{"compound": "full-Heusler Rh2MnSn", "method": "RPBE", "formation energy [eV per atom]": -0.45}
{"compound": "inverse spinel CoGa2O4", "space_group": "Imma, no. 74", "method": "MS2", "remark": "in its own antiferromagnetic order", "magnetic moment [μB per atom]": 0.00}
{"compound": "diopside (CaMgSi2O6)", "space_group": "C2/c", "method": "r²SCAN", "remark": "of the electrons alone, at long wavelengths", "refractive index": 1.69, "birefringence": 0.0370, "measured": "refractive index 1.67 (diopside, at 589 nm, anisotropic crystal), size of the birefringence 0.031 (diopside, at 589 nm)"}
{"compound": "Sr2CuO2Br2", "space_group": "I4/mmm", "method": "B3LYP", "remark": "it relaxed far from the starting structure", "calculated band gap [eV]": 2.49}
{"compound": "defect chalcopyrite HgIn2Te4", "method": "revTPSS", "formation energy [eV per atom]": -0.26}
{"compound": "Li2ZrF6", "space_group": "P-31m", "method": "r2SCAN+D3", "calculated band gap [eV]": 7.51}
{"compound": "Cs2CuCl4", "space_group": "Pnma, no. 62", "method": "r2SCAN+D4", "spin moment of Cu [μB]": 0.58}
{"compound": "Li3Al2", "space_group": "R-3m, no. 166", "method": "LDA", "formation energy [eV per atom]": -0.22}
{"compound": "D019 YAl3", "method": "BLYP", "lattice constant a [Å]": 6.420, "lattice constant c [Å]": 4.639, "measured": "a = 6.299, c = 4.584 Å (hexagonal, low-temperature)"}
{"compound": "BaHgS2", "space_group": "Pmc21, no. 26", "method": "r2SCAN-L", "volume [Å³ per atom]": 28.4, "measured": "volume 27.86 Å³/atom (296 K, diffraction)"}
{"compound": "Tl2Te", "space_group": "C2/c", "method": "LAK", "volume [Å³ per atom]": 39.8, "measured": "volume 32.68 Å³/atom (293 K, diffraction)"}
{"compound": "Bi2ZnB2O7", "space_group": "Pba2, no. 32", "method": "LAK", "lattice constant a [Å]": 10.951, "lattice constant b [Å]": 11.140, "lattice constant c [Å]": 4.947, "measured": "a = 10.823, b = 11.016, c = 4.884 Å (293 K, diffraction, on the paper's own axes)"}